First-principles data

PET-OMAD-S (machine-learned potential) predicts that M'-YTaO₄ (+2% uniaxial strain along [001]) has an energy relative to the unstrained structure of 3.447 meV per atom and a σ (uniaxial, tension positive) of 4.576 GPa.
LAK gives orthorhombic Ta₂MoCN₂ (space group No. 38) (remark: doubtful: it includes the strain energy of another functional's geometry) an E_form of -0.83 eV/atom.
revPBE predicts that trigonal TiNb₂MoN₄ (space group No. 156) has an electronic density of states near the Fermi level (within about 0.2 eV) of 0.396 states/eV per atom.
GGA-PBEsol gives orthorhombic Ge₂Si₅C (space group No. 25) (+5.4% shear strain between [010] and [001]) an average nearest-neighbor distance ⟨d_NN⟩ of 2.156 Å, a smallest first-neighbour distance of silicon of 1.910 Å and a longest center-to-vertex distance in the Si coordination polyhedron of 2.458 Å.
SevenNet-l3i5 (machine-learned potential) predicts that cubic CdSnAl₄O₈ (space group No. 216) has a bulk modulus B_0 of 166 GPa.
SevenNet-0 (machine-learned potential) gives trigonal RhNiCu (space group No. 156) a shear modulus (VRH average) of 63.43 GPa, a Young's modulus E in the Hill approximation of 171.7 GPa, a second-order elastic constant C11 of 310.3 GPa, a second-order elastic constant C12 of 159.7 GPa, a second-order elastic constant C13 of 125.3 GPa and a second-order elastic constant C33 of 319.9 GPa.
HSE06@PBE predicts that ZrSiO4 (space group P21) has a computed direct band gap of 6.822 eV.
GGA-PBE predicts that orthorhombic Hf₃Zr₄Ge (space group No. 25) has a calculated density of 9.196 g/cm^3, an average nearest-neighbor distance ⟨d_NN⟩ of 3.045 Å, a unit-cell edge length a of 3.232 Å, a cell length b of 9.977 Å, a unit-cell edge length c of 5.448 Å and a ⟨d⟩ from the Ge site to its 12 NNs of 3.104 Å.
GW (G0W0 from PBE) predicts that hexagonal La₂O₃ (space group No. 164) has a computed electronic band gap of 5.16 eV. Experiment gives it a band gap of 5.4 eV (single crystal, optical absorption edge).
GGA-PBEsol predicts that orthorhombic Na₃AlCSe (space group No. 46) (-2% biaxial strain in the (001) plane) (remark: doubtful) has a harmonic mean of the directional hole effective masses of 1.629 m₀.
SCAN predicts that tetragonal RbNi₂As₂ (space group No. 139) has an electronic density of states near the Fermi level (within about 0.2 eV) of 0.493 states/eV per atom.
GGA-PBEsol predicts that tetragonal ordered Ge₀.₅Si₀.₅O₂ (space group No. 119) (on the lattice of SnSiO4) has a computed direct band gap of 2.134 eV.
r2SCANh predicts that cubic TiO₂ (space group No. 227) has a computed electronic band gap of 4.67 eV. As measured, TiO2 (phase not stated) has a band gap of 3.2 eV.
PBE+D3(BJ) predicts that TiAsCl (space group P3m1) (+1% biaxial strain in the (0001) plane) has a unit-cell edge length a of 3.491 Å, a unit-cell edge length c of 5.889 Å, a calculated density of 4.228 g/cm^3, an average nearest-neighbor distance ⟨d_NN⟩ of 2.507 Å, a smallest first-neighbour distance of arsenic of 2.479 Å and a longest center-to-vertex distance in the As coordination polyhedron of 2.479 Å.
MACE-MPA-0 (machine-learned potential) gives purple plague (AuAl₂) (at 10 GPa) a mean atomic volume of 17.2 Å3/atom. In experiments on AuAl2 (Fm-3m) at ambient pressure, the volume is 18.00 Å³/atom (diffraction).
PBEsol+D3 predicts that rhombohedral BiGaS₃ (space group No. 161) (on the lattice of BiInS3) has a computed direct band gap of 0.842 eV.
GGA-PBE predicts that Zr3Ti4N7 (space group C2/m) (+1.6% uniaxial strain along [001], other dimensions held) has an electronic density of states near the Fermi level (within about 0.4 eV) of 0.407 states/eV per atom.
GGA-PBE gives rhombohedral GeSi₂N₄ (space group No. 160) (-1.5% uniaxial strain along [0001]) a strain averaged over the two transverse directions of 0.180 %.
TPSS gives V6PbGe (space group P-6m2) (remark: doubtful: it includes the strain energy of another functional's geometry) an E_form of 0.04 eV/atom.
r²SCAN gives rhombohedral CuAl₃ (space group No. 166) a mean Fermi velocity ⟨v_F⟩ of 10.50 10⁵ m/s.
PET-MAD-S 1.6 (machine-learned potential) predicts that AuIn2Sn2Sb (space group R3m) (-1.2% biaxial strain in the (0001) plane) has an energy relative to the unstrained structure of 1.335 meV per atom and an average in-plane stress (tensile positive) of -0.659 GPa.
r²SCAN gives cubic ZrCoBi (space group No. 216) (-1.5% uniaxial strain along [110]) a computed electronic band gap of 1.11 eV.
r²SCAN predicts that tetragonal Tl₂Pb₂CuO₆ (space group No. 139) (at 5 GPa) has an electronic density of states near the Fermi level (within about 0.4 eV) of 0.104 states/eV per atom.
GGA-PBEsol gives tetragonal rutile VO₂ (at 10 GPa) an electronic density of states near the Fermi level (within about 0.2 eV) of 0.801 states/eV per atom.
r2SCAN+rVV10 gives monoclinic TaVO₅ (space group No. 6) a harmonic mean of the directional hole effective masses of 1.974 m₀.
r²SCAN gives tetragonal ordered CaHf₀.₅Zr₀.₅O₃ (space group No. 123) a lowest Γ-point phonon frequency excluding acoustic modes (imaginary reported as negative) of -166.2 1/cm.
revPBE predicts that HfN (space group F-43m) has an electronic density of states near the Fermi level (within about 0.2 eV) of 0.312 states/eV per atom and a mean Fermi velocity ⟨v_F⟩ of 7.540 10⁵ m/s.
r²SCAN gives hexagonal ordered Ni₂Ge₀.₅Si₀.₅ (space group No. 187) a computed electronic band gap of 0.00 eV.
GGA-PBE predicts that rhombohedral ordered LiTa₀.₅Nb₀.₅O₃ (space group No. 146) (+3% biaxial strain in the (0001) plane, other dimensions held) has an average nearest-neighbor distance ⟨d_NN⟩ of 1.989 Å, a smallest first-neighbour distance of niobium of 1.914 Å and a longest center-to-vertex distance in the Nb coordination polyhedron of 2.163 Å.
GGA-PBE predicts that rock-salt CaSe has a harmonic mean of the directional hole effective masses of 0.403 m₀.
r²SCAN predicts that monoclinic SnPbCd₂Zn₄Te₈ (space group No. 6) (-2.4% biaxial strain in the (010) plane) has a computed electronic band gap of 1.15 eV.
GGA-PBE predicts that orthorhombic TaW (space group No. 65) has an electronic density of states near the Fermi level (within about 0.4 eV) of 0.737 states/eV per atom.